We ran MS2 on orthorhombic TiCoNi₂Al₂ (Amm2, #38) (under 4 GPa) and found that its theoretical VBM–CBM gap is 0.0 eV.
We ran r2SCAN on hexagonal antiperovskite NaBa₃N and found that its theoretical VBM–CBM gap is 0.0 eV. As measured, it has a band gap of 0 eV (metallic, no gap).
When trigonal ordered MoS₁.₅Se₀.₅ (P3m1, #156) (uniaxial [1-100] strain of -1.5%) is calculated with LDA, the theoretical VBM–CBM gap is 0.6 eV. When MoS1.5Se0.5 (alloy, P63/mmc) is measured, the optical gap is 1.79 eV (1 layer, photoluminescence).
We ran HSE06@PBE on monoclinic ordered Ga₀.₅Al₀.₅N (Pm, #6) (biaxially strained by +2.4% in the (010) plane, cell otherwise fixed) and found that its theoretical VBM–CBM gap is 3.8 eV.
When 2H-AlP (+3% [1-100] uniaxial strain, lateral dimensions fixed) is calculated with WC, the theoretical VBM–CBM gap is 1.7 eV. In experiments on unstrained AlP (zincblende, F-43m), the band gap is 2.52 eV (300 K, indirect).
We ran HSE06@PBE on monoclinic ordered Ge₀.₇₅Si₀.₂₅O₂ (C2/m, #12) (+2% [001] uniaxial strain, lateral dimensions fixed) and found that its theoretical VBM–CBM gap is 4.1 eV.
We ran GW (G0W0@PBE) on trigonal ZrPCl (P3m1, #156) and found that its theoretical VBM–CBM gap is 2.3 eV.
We ran r2SCAN on Mo2NbN3 (P-6) and found that its theoretical VBM–CBM gap is 0.0 eV.
When W2Mo2Se7Te (Cm) (+1.5% biaxial strain in the (100) plane, other dimensions held) is calculated with GFN1-xTB (tight binding) (remark: doubtful: it relaxed to a cell whose proportions differ from the given one's by over 8%), the theoretical VBM–CBM gap is 1.1 eV.
When triclinic ordered Ge₀.₅Sn₀.₅Si₂N₄ (P1, #1) (+2.4% [100] uniaxial strain, lateral dimensions fixed) is calculated with GFN1-xTB (tight binding), the theoretical VBM–CBM gap is 2.2 eV.
We ran r2SCAN+rVV10 on NaLaTi2O6 (P4/mmm) and found that its theoretical VBM–CBM gap is 2.4 eV.
We ran HSE06@PBE on h-MgO (uniaxial [0001] strain of +1.5%) and found that its theoretical VBM–CBM gap is 4.8 eV. In the lab, unstrained MgO (Fm-3m) shows a band gap of 7.8 eV.
We ran LDA (VWN) on Pt2Mo-type VNi2 (Immm) (at 3 GPa) and found that its theoretical VBM–CBM gap is 0.0 eV.
When ZnTe (F-43m) is calculated with PBE0@PBE, the theoretical VBM–CBM gap is 2.6 eV. Experimentally, ZnTe (F-43m) has a band gap of 2.26 eV.
When HfWTi2O8 (Cmmm) is calculated with r2SCAN, the theoretical VBM–CBM gap is 0.0 eV.
We ran rev-vdW-DF2 on TiO2 (P3221) (-1.6% biaxial strain in the (0001) plane) and found that its theoretical VBM–CBM gap is 3.5 eV. In the lab, unstrained TiO2 (phase not stated) shows a band gap of 3.0 eV (298 K).
We ran LDA on η-Hf3N2 (R-3m) and found that its theoretical VBM–CBM gap is 0.0 eV.
We ran PBE0@PBE on CuPt-ordered GaP₀.₅As₀.₅ (R3m, #160) (+2% biaxial strain parallel to (0001)) and found that its theoretical VBM–CBM gap is 2.1 eV. In the lab, unstrained GaP0.5As0.5 (alloy, F-43m) shows a band gap of 2.0 eV (300 K).
When SnSi3 (P-4m2) (+1.8% shear strain between [100] and [001]) is calculated with HSE06@PBE, the theoretical VBM–CBM gap is 0.7 eV.
When tetragonal CoPt₂Si₆ (I4/mmm, #139) ([100], [001] shear strain component = +6.75%) is calculated with PBE, the theoretical VBM–CBM gap is 0.0 eV.
When PbBrI (P3m1) (+1.6% biaxial strain in the (0001) plane, other dimensions held) is calculated with rev-vdW-DF2, the theoretical VBM–CBM gap is 2.3 eV.
When rhombohedral VTaC₂ (R-3m, #166) is calculated with PBE, the theoretical VBM–CBM gap is 0.0 eV.
When Ca2Sc2CAs2 (P-6m2) (+3.6% uniaxial strain along [0001]) is calculated with LDA (VWN), the theoretical VBM–CBM gap is 0.0 eV.
We ran PBEsol on tetragonal ordered TlInI₀.₅Cl₀.₅Br (P4mm, #99) (uniaxial [110] strain of -3.6%) and found that its theoretical VBM–CBM gap is 1.3 eV.
We ran HSE06 on In2Al3P2As3 (Imm2) (on the lattice of Ga2Al3P2As3) and found that its theoretical VBM–CBM gap is 1.9 eV.
We ran PBEsol on tetragonal Ba₂Zr₆BCl₁₇ (I4/m, #87) (under 1.5 GPa) and found that its theoretical VBM–CBM gap is 1.1 eV.
When rhombohedral ordered CdSe₀.₂₅Te₀.₇₅ (R3m, #160) (under 6 GPa) is calculated with PBEsol, the theoretical VBM–CBM gap is 0.6 eV.
When monoclinic ZrMo₅N₆ (C2/m, #12) is calculated with PBEsol+SOC, the theoretical VBM–CBM gap is 0.0 eV.
We ran r2SCAN+rVV10 on CdI2-type PtSe₂ (+3% biaxial strain parallel to (0001)) and found that its theoretical VBM–CBM gap is 0.0 eV. In the lab, PtSe2 (1T, P-3m1) shows a band gap of 0.62 eV (film, bilayer, scanning tunneling spectroscopy).
When monoclinic ScAlO₃ (Cm, #8) is calculated with r2SCAN, the theoretical VBM–CBM gap is 3.6 eV.
When trigonal ordered WReS₁.₅Se₂.₅ (P3m1, #156) is calculated with PBE, the theoretical VBM–CBM gap is 0.0 eV.
When orthorhombic Sn₂PbSi (Pmm2, #25) (+0.75% biaxial strain parallel to (001)) is calculated with PBE, the theoretical VBM–CBM gap is 0.0 eV.